First-principles data

Q: What does DFT-PBEsol give for Ti3Nb2WN6 (Cmmm)?
A: The lattice parameter a is 4.281 angstrom, the unit-cell edge length b is 12.87 angstrom, the length of lattice vector c is 4.288 angstrom, the calculated density is 8.395 g/cc and the average nearest-neighbour interatomic distance is 2.137 angstrom.

Q: What does DFT-PBE give for Fe3O5 (Amm2) (+4.5% shear strain between [010] and [100])?
A: The DOS spin polarization near E_F is -37.25 %, the maximum spin magnetic moment on a single atom is 3.461 Bohr magnetons, the elastic strain energy is 4.410 meV/atom and the shear component of the stress tensor is 2.873 GPa.

Q: What does DFT-PBE give for Nowotny–Juza LiPZn (+0.75% uniaxial strain along [110]) (remark: doubtful)?
A: The effective mass of electrons is 0.33 m₀.

Task: estimate the r2SCAN+rVV10 result for ReSe2Te2W (P3m1).
Answer: theoretical band gap 0.00 eV

Q: What does rev-vdW-DF2 give for HgI6Pb2 (P3m1)?
A: The V/N is 40.6 Å^3/atom.

Task: estimate the DFT-PBEsol result for HfTiO4 (I41/a).
Answer: calculated density 7.650 g/cc, average nearest-neighbour interatomic distance 1.892 angstrom, lattice parameter a 4.933 angstrom, length of lattice vector c 10.36 angstrom and avg. NN distance at the Ti site (4 neighbors) 1.845 angstrom
In experiments on HfTiO4 (Pbcn), the density is 7.21 g/cm³.

Q: What does B3LYP give for Sc2TaVO8 (I-4) (-3% biaxial strain in the (001) plane, other dimensions held)?
A: The theoretical band gap is 4.29 eV.

Task: estimate the DFT (LDA) result for honeycomb IrNa2O3.
Answer: DOS within ~0.4 eV of E_F 0.541 states/eV per atom, DOS spin polarization near E_F -26.07 % and maximum spin magnetic moment on a single atom 0.467 Bohr magnetons
Experiment gives it an ordered moment of 0.22 μB (for Ir, zigzag order, neutron diffraction).

Q: What does WC give for Fe3MnPt3Ni5 (Pmmm)?
A: The net magnetic moment μ is 1.38 μB per atom.

Q: What does DFT-PBEsol give for ordered WS0.5Se1.5 (P-3m1) (P-3m1 order with 5% unlike pairs) (remark: doubtful: it includes the strain energy of another functional's geometry)?
A: The ΔE_f is -0.66 eV/atom.

Q: What does DFT-PBE give for Y2SnSiO7 (Cm) (remark: doubtful)?
A: The m_h* (harmonic average over directions) is 3.664 m₀.

Task: estimate the PET-MAD-S 1.6 (machine-learned potential) result for FO2Ta (P42/mmc) (at 4.5 GPa).
Answer: V/N 14.6 Å^3/atom

Task: estimate the DFT (r2SCAN) result for alumotantite (AlO4Ta) (+1.6% biaxial strain in the (010) plane) (remark: without LO-TO splitting).
Answer: highest Γ-point phonon frequency 846 cm-1

Task: estimate the DFT-PBEsol result for RuIr2VO8 (Cmm2) (on the lattice of RuIr2NbO8).
Answer: average nearest-neighbour interatomic distance 1.959 angstrom and avg. NN distance at the V site (6 neighbors) 1.944 angstrom

Task: estimate the DFT (LDA) result for tetragonal OSn (-1.6% biaxial strain in the (100) plane).
Answer: theoretical band gap 0.00 eV
Measurements on unstrained OSn (P4/nmm) find a band gap of 0.7 eV (indirect, optical absorption).

Q: What does DFT-PBEsol give for In2Fe2CSe (P4mm)?
A: The V/N is 17.3 Å^3/atom.

Q: What does SevenNet-0 (machine-learned potential) give for K2NbO6Ta (Amm2)?
A: The V/N is 13.4 Å^3/atom.

Task: estimate the PET-MAD-S 1.6 (machine-learned potential) result for BaBiCdF (P4/nmm) (remark: doubtful: the cell is unstable against strain in DFT).
Answer: VRH shear modulus G 17.50 GPa, E_Hill 45.16 GPa, elastic stiffness coefficient c11 77.87 GPa, elastic stiffness coefficient c12 14.08 GPa, elastic stiffness coefficient c13 28.34 GPa and elastic stiffness coefficient c33 37.80 GPa

Task: estimate the DFT (r2SCAN) result for HfMoN2O2 (C2/m).
Answer: lattice parameter a 12.95 angstrom, unit-cell edge length b 3.915 angstrom, length of lattice vector c 6.835 angstrom, calculated density 6.703 g/cc, average nearest-neighbour interatomic distance 1.910 angstrom and lattice parameter β (conventional cell) 107.0 degrees

Task: estimate the PW91 result for BaZnOSe (Pm) (+1.5% biaxial strain in the (001) plane).
Answer: effective mass of electrons 0.38 m₀

Task: estimate the HSE06@PBE result for a freestanding sheet of ordered W0.5Mo0.5O3 (remark: doubtful).
Answer: E_vac − E_CBM 6.42 eV

Task: estimate the revPBE result for corundum-type In2O3 (R-3c).
Answer: V/N 13.7 Å^3/atom
Experimentally, it has a volume of 12.61 Å³/atom (diffraction).

Task: estimate the RPBE result for Hf2NbO6 (P-3m1) (+1.5% uniaxial strain along [1-100], other dimensions held).
Answer: DOS within ~0.2 eV of E_F 0.694 states/eV per atom

Task: estimate the DFT-PBE result for AlB2 (P6/mmm) (-4.5% biaxial strain in the (0001) plane, other dimensions held).
Answer: lowest q = 0 optical phonon frequency ν_opt (minus sign if imaginary) 348.2 cm-1